Simulation summary

FeB-type TiSi / the RPA on the bulk modulus (on r²SCAN's orbitals) / bulk modulus K calculated within the RPA 146.9 GPa
Ba₄GdCu₃O₉ in #223 / DFT-r2SCAN / ΔHf -2.24 eV per atom
Zr₆ZnBi₂ in #189 / the RPA on the bulk modulus (on r²SCAN's orbitals) / bulk modulus K calculated within the RPA 110.5 GPa
FeO in #12 / DFT-HSE06 / ΔHf -1.53 eV per atom; vs measured: FeO (Fm-3m): formation enthalpy -272 kJ/mol
knebelite (MnFeSiO₄) / r²SCAN+U+rVV10 / crystal density 4.31 g/cc / signed distance to the hull of all other phases (positive above) 7 meV per atom; vs measured: density 4.1 g/cm³ (olivine, printed as specific gravity)
Bi₂SbTe₃ in #164 / r²SCAN+rVV10 / crystal density 7.44 g/cc / signed distance to the hull of all other phases (positive above) 8 meV per atom / cohesive energy (E_coh) 2.76 eV per atom / electronic density of states at the Fermi level N(EF) 0.02 per eV per atom
Li₂PtGa in #216 / DFT-r2SCAN / ΔHf -0.69 eV per atom
PrFeCo₄ in #187, (112̄0) facet / DFT-r2SCAN / surface energy γ 1.83 J/m2
orthorhombic perovskite YInO₃ / DFT-r2SCAN / net magnetic moment μ 0.00 μB per atom
Na₄RhO₄ in #87 / DFT-r2SCAN / cell volume per atom 13.2 Å3/atom
LaPtSb in F-43m / r²SCAN, for one domain at 0 K / unsigned longitudinal piezoelectric modulus d in the c direction 0.0 pC/N
Li₂VSiO₅ in #129 / r²SCAN+U / compression modulus 114 GPa; vs measured: bulk modulus 99 GPa (single crystal, 295 K, high-pressure single-crystal XRD to 8.5 GPa)
cubic perovskite RbPbCl3 in Pm-3m / DFT-r2SCAN / cell volume per atom 36.1 Å3/atom
AgCuZnGeTe₄ in #82 / r²SCAN+rVV10 / crystal density 6.00 g/cc / signed distance to the hull of all other phases (positive above) 3 meV per atom / cohesive energy (E_coh) 3.06 eV per atom
K₂Ca₄Si₈O₂₁ in #2 / DFT-r2SCAN / ΔHf -3.11 eV per atom
CaPdZn in #62 / DFT-r2SCAN / cell volume per atom 19.9 Å3/atom
LiV₄O₁₀ in #1 / r²SCAN+U / compression modulus 31 GPa
SmHO in #216 / DFT-r2SCAN / elastic shear modulus 73 GPa / tensile modulus 184 GPa
RbScTe₂ in #166 / r²SCAN+rVV10 / net magnetic moment μ 0.00 μB per atom
RbPb₂F₅ in #71, (110) facet / r²SCAN+rVV10 / surface energy γ 0.31 J/m2
Ag2GaBS4 in I-4 / derived from r²SCAN and from AFQMC on cohesion (with the RPA's size correction) / AFQMC cohesive energy density 0.2054 eV/Å³
MnCO₃ in #13 / r²SCAN+U / largest site-resolved magnetic moment 4.28 μB / saturation magnetisation μ_0M_s 0.00 T / energy gain of the FM state over the most stable alternative spin configuration -8 meV per magnetic atom; vs measured: MnCO3 (calcite, R-3c): ordered moment 5 μB (for Mn)
Mn₆Co₆Ga₃Ge in #160 / DFT-r2SCAN / largest site-resolved magnetic moment 3.37 μB / saturation magnetisation μ_0M_s 0.79 T / modulus of the electron spin polarization P(EF) 79 % / energy gain of the FM state over the most stable alternative spin configuration -73.6 meV per magnetic atom
MnFeAl₄ in #123, (110) facet / DFT-r2SCAN / WF 4.35 eV
Rh3In2S2 in R-3m / DFT-r2SCAN / crystal density 8.01 g/cc / signed distance to the hull of all other phases (positive above) -41 meV per atom / electronic density of states at the Fermi level N(EF) 0.46 per eV per atom
Be₄Te₃Se in #121 / r²SCAN+rVV10 / elastic shear modulus 46 GPa / tensile modulus 112 GPa
Fe4Ni5 in I4/mmm / DFT-r2SCAN / ΔHf -0.09 eV per atom
Si₃As₄ in #215 / DFT-r2SCAN / compression modulus 66 GPa
Ba₂SnS₄ in #14 / r²SCAN+rVV10 / ΔHf -1.71 eV per atom
BiMnVO5 in P-1 / r²SCAN+U / elastic shear modulus 30 GPa / tensile modulus 76 GPa
Li2CuO2 in Immm, u: 10.2, double counting: following, bands: pbesol, kelvin: 600 / PBEsol+DMFT at 600 K with U = 10.2 eV, paramagnetic / maximum single-axis long-lived local moment of the paramagnetic phase from DMFT 0.85 μB / largest instantaneous local magnetic moment along one axis from DMFT 0.94 μB
Ba₄Y₂Fe₂O₁₁ in #26 / DFT-r2SCAN / cell volume per atom 15.7 Å3/atom; vs measured: volume 15.66 Å³/atom (diffraction)